Simulation summary

At the LAK level, orthorhombic AuAg₂Sb₃ (space group Fmm2, #42) shows a D(E) averaged from about 0.2 eV below to about 0.2 eV above E_F of 0.380 states/eV per atom.
According to PET-OMAD-S (machine-learned potential), Ge5Si (space group P-3m1) (-1% biaxial strain in the (0001) plane) (remark: without LO-TO splitting) has an ω_max(Γ) of 391 1/cm.
According to DFT (PBEsol), orthorhombic In₂Al₂N₃P (space group Pmm2, #25) (+0.75% isotropic strain within the (001) plane) has a volume per atom of 14.9 A^3/atom.
According to r²SCAN+D3(BJ), monoclinic InI₃ (space group P2₁/c, #14) (+3% isotropic strain within the (001) plane) has a computed band gap of 2.58 eV. In the lab, unstrained InI3 (P21/c) shows a band gap of 2.71 eV (powder, diffuse reflectance).
According to DFT (PBEsol), cubic NaAg₃Li₄S₄ (space group P4̄3m, #215) has an elastic constant C44 of 18.79 GPa, a Voigt-Reuss-Hill Poisson ratio ν_VRH of 0.341, a v_L (polycrystal) of 4.537 km/s, a polycrystalline shear wave velocity of 2.230 km/s and a θ_D from elastic constants of 285.5 K.
At the Stillinger-Weber (force field) level, Cd4HgSe5 (space group I-4) shows a polycrystalline shear modulus in the Voigt-Reuss-Hill approximation of 28.42 GPa, a VRH-averaged elastic modulus E of 72.36 GPa, an elastic constant C11 of 87.09 GPa, an elastic constant C12 of 34.39 GPa, an elastic constant C13 of 37.94 GPa and an elastic constant C33 of 83.53 GPa.
According to DFT (PBEsol), HfZrSn2Se8 (space group C2) (-1% biaxial strain in the (010) plane) has an a-axis lattice constant of 8.073 angstrom, a b of 11.00 angstrom, a lattice parameter c of 8.075 angstrom, a theoretical density of 5.277 g/cm^3, a mean nearest-neighbor separation of 2.529 angstrom and a min. Sn–1NN distance of 2.551 angstrom.
At the DFT (PBEsol) level, Sr2AlTaO6 (space group P4/mmm) (-1% uniaxial strain along [100]) shows a lattice parameter c of 7.814 angstrom, a theoretical density of 6.677 g/cm^3, a mean nearest-neighbor separation of 2.072 angstrom, a min. Sr–1NN distance of 2.570 angstrom, a longest Sr bond length in the first coordination shell of 2.966 angstrom and an average lateral strain of 0.232 %.
According to LDA (VWN), tetragonal GdV₂Ge₂ (space group I4/mmm, #139) (with the lattice vectors of GdMn₂Ge₂) has a net magnetization of 1.39 Bohr magnetons per atom.
At the DFT (PBE) level, cubic La₂NiTiO₆ (space group Fm3̄m, #225) (remark: not the ground state) shows a computed band gap of 0.95 eV.
According to HSE06@PBE, orthorhombic CsYCdSe₃ (space group Cmcm, #63) has a computed minimum vertical band gap of 3.067 eV. Experimentally, it has an optical gap of 2.54 eV (for light along the 11.1 Å axis, at an unstated temperature, by optical absorption, on a single crystal).
According to DFT (PBE), monoclinic NbMoGe₂Si₂ (space group Pm, #6) (+0.75% isotropic strain within the (001) plane) has a volume per atom of 15.9 A^3/atom.
At the PET-OMat-S (machine-learned potential) level, hexagonal LiO (space group P63/mmc) shows a volume per atom of 8.3 A^3/atom. When LiO (P63/mmc) is measured, the volume is 8.47 Å³/atom (diffraction).
At the DFT (PBE) level, orthorhombic BaAg₂TiTe₄ (space group Cmm2, #35) (at 4 gigapascals) shows a computed band gap of 0.44 eV.
According to rVV10, GeIn3SbSe7 (space group P3m1) (-1.5% biaxial strain in the (0001) plane) has a volume per atom of 26.1 A^3/atom.
According to DFT (r2SCAN), a free-standing 2D crystal of GeIn₂Te₄ has a D(E) averaged from about 0.2 eV below to about 0.2 eV above E_F of 0.192 states/eV per atom.